DFT results

UO2F2 (R-3m) was studied in CHGNet 0.3.0+D3(BJ) (machine-learned potential), where its V/N equals 16.2 Å³ per atom. As measured, it has a volume of 16.03 Å³/atom (diffraction).

AlAs2Ga3P2 (Pm) was studied in PBEsol, where its V/N equals 21.4 Å³ per atom.